1. CrFeB₈ (C2/m): PBE near-Fermi-level density of states (DOS, window half-width ≈ 0.2 eV) 0.115 states/eV per atom
2. Sc6InN7 (Immm), -4.5% uniaxial strain along [010]: PET-MAD-S 1.6 (machine-learned potential) V/N 11 Å³ per atom
3. Ti₂Pt₂SiGe (P4̄m2), uniaxially strained by -1.2% along [100]: r2SCAN (remark: without LO-TO splitting) ω_max(Γ) 341 cm⁻¹
4. LuNiP (F4̄3m): r2SCAN ΔEf -1.0 eV per atom
5. vacancy-ordered double perovskite rubidium hexachlorostannate: LDA (remark: doubtful: it includes the strain energy of another functional's geometry) ΔEf -1.7 eV per atom; vs measured: formation enthalpy -1529 kJ/mol (powder, 298 K, solution calorimetry)
6. SbP, sheet: HSE06@PBE (remark: doubtful: the step to a band edge, which was taken from another method's bands, may not hold here) IP 4.2 eV
7. Al2CS (R3m), -3% biaxial strain in the (0001) plane, other dimensions held: HSE06@PBE calculated energy band gap 1.6 eV
8. SnZnSSe, two-dimensional structure: HSE06 calculated minimum direct energy gap 1.168 eV
9. orthorhombic lanthanum scandate: SevenNet-0 (machine-learned potential) ΔEf -3.6 eV per atom
10. AsSbSeTe₂ (R3m): PBE+D3(BJ) lowest Γ-point phonon frequency excluding acoustic modes (imaginary reported as negative) 51.53 cm⁻¹
11. SnGePb3 (R3m): LDA ΔEf 0.2 eV per atom
12. ScTlS₂ (P6₃/mmc), +1.2% isotropic strain within the (101̄0) plane: PBE lowest Γ-point phonon frequency excluding acoustic modes (imaginary reported as negative) 29.12 cm⁻¹, ⟨ε∞⟩ 8.580, directionally averaged long-wavelength refractive index 2.929